Calculated properties

Within r²SCAN+rVV10, Cu$_{3}$Pt (space group Pm$\bar{3}$m, cubic) (at 1.5 GPa) (remark: doubtful) is found to have a density of states within about 0.2 eV of the Fermi energy of 0.422 states/eV per atom and a mean Fermi speed of 5.599 10⁵ m/s.

brucite MgH$_{2}$O$_{2}$ (+1% biaxial strain in the (0001) plane) was studied in LDA, where its volume per atom equals 7.5 Å³/atom. When unstrained MgH2O2 (P-3m1) is measured, the volume is 8.20 Å³/atom (diffraction).

Within PBEsol, beryllium monoxide (space group P4$_{2}$/mnm, tetragonal) (remark: without LO-TO splitting) is found to have a highest optical phonon frequency at Γ of 967 1/cm. Experimentally, BeO (bromellite, P63mc) has a highest zone-centre phonon of 1097 cm⁻¹ (Raman).

TiSiC$_{2}$ (space group R3m, rhombohedral) was studied in PBEsol, where its minimum optical phonon frequency ω$_{min}$ at the Γ point (imaginary modes negative) equals 164.2 1/cm.

Within LDA, γ-vanadium dihydride is found to have a computed energy band gap of 0.00 eV.

Within PW91, dilithium cyanamide (space group I4/mmm, tetragonal) (at 6 GPa) is found to have a volume per atom of 10.7 Å³/atom. Experiment gives Li2CN2 (I4/mmm) at ambient pressure a volume of 11.78 Å³/atom (diffraction).

ZrAlCN (space group R3m, rhombohedral) was studied in LDA (VWN), where its density of states within about 0.2 eV of the Fermi energy equals 0.051 states/eV per atom.

Within PBEsol, AlCuHf$_{2}$ (space group P4/mmm, tetragonal) (on the lattice of Ti2CuAl) is found to have a density of states within about 0.2 eV of the Fermi energy of 0.458 states/eV per atom, a mean Fermi speed of 4.690 10⁵ m/s, a G$_{Hill}$ of 94.38 GPa, a Young's modulus (Voigt–Reuss–Hill average) of 247.4 GPa, an elastic stiffness constant C$_{11}$ of 319.5 GPa and an elastic stiffness constant C$_{12}$ of 145.2 GPa.

B2 RhAl (space group Pm-3m) was studied in PET-OMAD-S (machine-learned potential), where its formation energy from the elements equals -1.10 eV atom⁻¹. Experiment gives it a formation enthalpy of -212.7 kJ/mol, or -1.102 eV/atom (powder, direct synthesis calorimetry).

Within PBE, InAl2As3 (space group Imm2) is found to have a volume per atom of 25.3 Å³/atom.

hcp Zn (space group P63/mmc) (+2.4% biaxial strain in the (0001) plane) was studied in PBEsol+D3(BJ), where its volume per atom equals 13.6 Å³/atom. In the lab, unstrained Zn (P63/mmc) shows a volume of 15.21 Å³/atom (diffraction).

Within r²SCAN, MoRu$_{3}$ (space group P4/mmm, tetragonal) (on the lattice of W3Mo) is found to have a magnetic moment of 0.84 Bohr magnetons per atom.

ordered CdSe$_{0.25}$S$_{0.75}$ (space group Cm, monoclinic) was studied in PBEsol, where its volume per atom equals 25.6 Å³/atom.

ordered Mg$_{0.5}$Zn$_{0.5}$O (space group R$\bar{3}$m, rhombohedral) (-0.8% uniaxial strain along [1-100]) was studied in rigid-ion Morse (force field) (remark: without LO-TO splitting), where its highest optical phonon frequency at Γ equals 709 1/cm.

Within MACE-MPA-0 (machine-learned potential), Co$_{6}$WNb (space group P$\bar{6}$m2, hexagonal) is found to have a G$_{Hill}$ of 111.8 GPa, a Young's modulus (Voigt–Reuss–Hill average) of 291.8 GPa, an elastic stiffness constant C$_{11}$ of 418.6 GPa, an elastic stiffness constant C$_{12}$ of 169.8 GPa, an elastic stiffness constant C$_{13}$ of 154.7 GPa and an elastic stiffness constant C$_{33}$ of 449.0 GPa.

hexagonal vanadium diboride (+2.25% shear strain between [0001] and [11-20]) was studied in PBE, where its density of states within about 0.2 eV of the Fermi energy equals 0.394 states/eV per atom, its mean Fermi speed equals 4.988 10⁵ m/s, its intraband plasma frequency ω$_{p}$ (isotropic average) equals 6.125 eV and its ρ × λ (directional average) equals 7.159 10⁻¹⁶ Ω m².

Within PBE, rocksalt zirconium(IV) carbide (space group Fm$\bar{3}$m, cubic) (+3.38% shear strain between [110] and [001]) is found to have a density of states within about 0.2 eV of the Fermi energy of 0.154 states/eV per atom, a mean Fermi speed of 5.336 10⁵ m/s, an intraband plasma frequency ω$_{p}$ (isotropic average) of 3.209 eV, a ρ × λ (directional average) of 30.66 10⁻¹⁶ Ω m², an E$_{strain}$ of 7.187 meV per atom and a shear stress τ of 5.214 GPa.

Al$_{2}$LaCu$_{3}$O$_{6}$ (space group C2/m, monoclinic) was studied in revPBE, where its hole effective mass m$_{h}$* harmonically averaged over directions equals 2.191 m_e.

Within PBEsol, ordered Ta$_{0.5}$Nb$_{0.5}$C (space group P$\bar{6}$m2, hexagonal) is found to have a bulk modulus B of 261 GPa.

PbLu$_{3}$C (space group Pm$\bar{3}$m, cubic) was studied in PBEsol, where its bulk modulus B equals 91 GPa.

GaAl2AsSb2 (space group I-4m2) was studied in AM05 (remark: doubtful: it includes the strain energy of another functional's geometry), where its formation energy from the elements equals -0.19 eV atom⁻¹.

hexagonal tantalum diboride (-3% biaxial strain in the (11-20) plane) was studied in PBEsol (remark: without LO-TO splitting), where its highest optical phonon frequency at Γ equals 908 1/cm.

Within PBEsol, TaCoNiAl (space group P4mm) (on the lattice of TaRuNiAl) is found to have a density of states within about 0.2 eV of the Fermi energy of 1.039 states/eV per atom, a mean Fermi speed of 3.003 10⁵ m/s, an electron spin polarization in an energy window around E$_{F}$ of 0.23 %, a largest atomic spin magnetic moment of 0.535 Bohr magnetons, an intraband plasma frequency ω$_{p}$ (isotropic average) of 4.739 eV and an intraband plasma frequency ω$_{p}$ (E ∥ ab) of 4.839 eV.

quartz (silicon(IV) oxide) (space group P3$_{1}$21, trigonal) (-1.2% biaxial strain in the (0001) plane) was studied in PBE, where its volume per atom equals 12.7 Å³/atom. In the lab, unstrained SiO2 (P3221) shows a volume of 12.55 Å³/atom (diffraction).